HSE06, on the structure from r2SCAN+U, of the electrons alone, at long wavelengths gives Cr4GeO18Ti5 (space group #1) a birefringence of 0.147 and a refractive index of 2.292.
G₀W₀@r2SCAN predicts that NaS3Y2 (space group #194) (start: r²SCAN) has a lifetime of electrons at 2 eV by G0W0 of 3.2 fs, an inelastic mean free path of electrons at 2 eV by G0W0 of 1.4 nm and an inelastic mean free path of electrons at 5 eV by G0W0 of 0.5 nm.
first-order quasi-harmonic phonons in HSE06 (with r2SCAN's k-mesh correction) predicts that hafnon (hafnium silicate) has a volume at 300 K with vibrations by HSE06 of 10.86 Å³ per atom and a share of the positive part of the expansion at 300 K that modes with a negative Grüneisen parameter cancel, by HSE06 of 14 %. Experimentally, HfSiO4 (I41/amd) has a volume of 10.73 Å³/atom (diffraction).
DFT-r2SCAN gives the (110) facet of N8Nb3TiY2 (space group #8) a surface energy of 1.54 J/m2.
r2SCAN+rVV10 predicts that Sr2AgSb (space group Fm-3m) has a bulk modulus of 38 GPa.
DFT-r2SCAN predicts that Ge3Na2Pt (space group #194) has a calculated band gap of 0.00 eV.
r2SCAN+rVV10 predicts that zirconium selenite (space group #14) has a net moment of 0.00 μB/atom.
DFT-r2SCAN predicts that the (110) surface of ScZrN2 (space group P4/mmm) has a surface energy of 1.51 J/m2.
Boltzmann equation in r2SCAN+U gives CaCuO2 (space group P4/mmm) (remark: without scattering by spins) a ratio of the best direction's lattice thermal conductivity to the worst's at 300 K by the Boltzmann equation in r2SCAN+U of 1.49, a lattice thermal conductivity in its worst direction at 300 K by the Boltzmann equation in r2SCAN+U of 7.58 W/(m K) and a mean lattice thermal conductivity in r2SCAN+U at 300 K of 10.06 W/(m K).
DFT-r2SCAN predicts that the (111) facet of Fe4MnY (space group #216) has a surface energy of 1.68 J/m2.
DFT-HSE06 predicts that As4CdHgMg2Zn2 (space group #110) has a calculated band gap of 0.69 eV.
DFT-r2SCAN predicts that LaNiAsO6 (space group P-6c2) has a volume of 12.0 Å³/atom.